First-principles data

| Crystal | Space group | System | Theory | Remark | Result | experimental value |
|---|---|---|---|---|---|---|
| Hf4CN | I-4m2, No. 119 | - | OFR2 | - | density of states within about 0.2 eV of the Fermi energy 0.382 states/eV per atom | - |
| Zr4TiIn | P4/mmm, No. 123 | - | MACE-MPA-0 (machine-learned potential) | - | average volume per atom 22.0 Å³/atom | - |
| Cu2CdGeTe4 | I-42m | - | AM05 | doubtful: it includes the strain energy of another functional's geometry | formation energy per atom -0.05 eV/atom | - |
| Al4N2PSb | Pm | +0.5% uniaxial strain along [001] | r²SCAN | - | theoretical Eg 0.00 eV | - |
| silicon monotelluride (SiTe) | Cmc21, No. 36 | - | HSE06+D3(BJ) | without LO-TO splitting | highest-frequency Γ mode without LO–TO splitting 547 cm-1 | - |
| InGa3As3N | Pm, No. 6 | - | N12 | - | lowest zone-center optical phonon frequency (negative if imaginary) 53.32 cm-1 | - |
| Ti3C2N | P-3m1, No. 164 | +2.4% uniaxial strain along [1-100] | HSE | without LO-TO splitting | highest-frequency Γ mode without LO–TO splitting 719 cm-1 | - |
| β-HgS | F-43m | - | Stillinger-Weber (force field) | - | average volume per atom 25.1 Å³/atom | volume = 25.05 Å³/atom (diffraction) |
| Zn3HfTi2N6 | C2/m, No. 12 | - | HSE | - | mean bond length between the Zn site and its 6 nearest neighbours 2.238 Å | - |
| V2Sn | I4/mmm, No. 139 | +1% biaxial strain in the (100) plane | WC | - | density of states within about 0.2 eV of the Fermi energy 0.691 states/eV per atom; Fermi velocity averaged over the Fermi surface 3.177 10⁵ m/s | - |
| CaCdAsH | P63mc, No. 186 | +1% uniaxial strain along [11-20] | B1WC | - | theoretical Eg 1.90 eV | - |
| Ra3Sr3S2O4 | P-1, No. 2 | - | GGA-PBEsol | doubtful: the cell and its end members may not have kept one structure | energy of mixing ΔE_mix (reference states: RaSrS2 and RaSrO2, both in space group R-3m) 96.95 meV per atom | - |
| Hf2NbSe2Te4 | P3m1, No. 156 | +0.5% uniaxial strain along [11-20] | rVV10 | - | average volume per atom 28.3 Å³/atom | - |
| copper(II) selenite (CuSeO3) | P-1, No. 2 | - | r²SCAN+D3(BJ) | not the ground state | average volume per atom 13.8 Å³/atom | CuSeO3 (P21/c): volume = 13.36 Å³/atom (diffraction) |
| Cs2KNaOI2 | Immm, No. 71 | - | HSE | doubtful: it includes the strain energy of another functional's geometry | energy of mixing ΔE_mix (reference states: Cs2K2OI2 and Cs2Na2OI2, both in space group I4/mmm) -4.709 meV per atom | - |
| SrPdCu4 | P-6m2, No. 187 | - | r²SCAN | - | average volume per atom 16.2 Å³/atom | - |
| La2Pd2PAsO2 | P4mm, No. 99 | - | HSE | - | theoretical Eg 0.00 eV | - |
| Cu2SiSe3 | Imm2, No. 44 | - | mBEEF | - | average volume per atom 20.8 Å³/atom | - |
| yttrium oxytelluride (Y2O2Te) | I4/mmm, No. 139 | -1.6% biaxial strain in the (110) plane | r²SCAN | without LO-TO splitting | highest-frequency Γ mode without LO–TO splitting 541 cm-1 | - |
| B20 RuGe | - | +1.5% biaxial strain in the (111) plane | GGA-PBEsol | - | lowest zone-center optical phonon frequency (negative if imaginary) 115.7 cm-1 | - |
| PtAsO2F6 | Cmmm | - | GGA-PBEsol | - | density of states within about 0.2 eV of the Fermi energy 0.543 states/eV per atom; spin polarization around the Fermi energy -73.42 %; largest atomic spin magnetic moment 0.364 μB | - |
| Zr2PdSb3 | P-4m2, No. 115 | -1.5% biaxial strain in the (001) plane | r²SCAN | - | a-axis lattice constant 3.895 Å; c-axis lattice parameter 8.767 Å; volumetric mass density 8.165 g/cm³; average nearest-neighbor distance 2.886 Å; shortest Zr–neighbor distance in the first coordination shell 2.951 Å; longest Zr–neighbour distance in the first coordination sphere 3.111 Å | - |
| B3N2As | P3m1, No. 156 | - | r²SCAN | - | density of states within about 0.2 eV of the Fermi energy 0.072 states/eV per atom | - |
| BaCaPF | P4/nmm, No. 129 | - | BEEF-vdW | - | C33 43.01 GPa; C44 6.93 GPa; Hill-averaged Poisson ratio 0.328; longitudinal wave velocity of the polycrystalline aggregate 3.808 km/s; polycrystalline transverse sound velocity 1.926 km/s; ΘD (elastic) 215.3 K | - |